DFT results

DFT-r2SCAN predicts that In2BNP2 [Cm, No. 8] (-2.25% axial strain in the [001] direction) has a volume of 17 Å³ per atom.
r2SCAN+rVV10 gives InGaTe3 [Cmc2_1, No. 36] a volume of 32 Å³ per atom.
SG4 gives Ga5P4Sb [Imm2] a volume of 21 Å³ per atom.
DFT-PBEsol predicts that SnPbGe3Si3 [Pm, No. 6] (-1% equibiaxial strain in (001)) has a volume of 24 Å³ per atom.
DFT-HSE06 gives NbZnCu4 [F-43m, No. 216] a volume of 13 Å³ per atom.
DFT-HSE06 predicts that HfCo3Al2 [P4/mmm, No. 123] has a volume of 13 Å³ per atom.
DFT-PBEsol predicts that SnCu [Cmcm] has a volume of 18 Å³ per atom. In the lab, SnCu (P63/mmc) shows a volume of 19.33 Å³/atom (diffraction).
DFT-r2SCAN gives MgSiO3 [R3c] a volume of 8 Å³ per atom. Experiment gives MgSiO3 (Pbca) a volume of 10.41 Å³/atom (diffraction).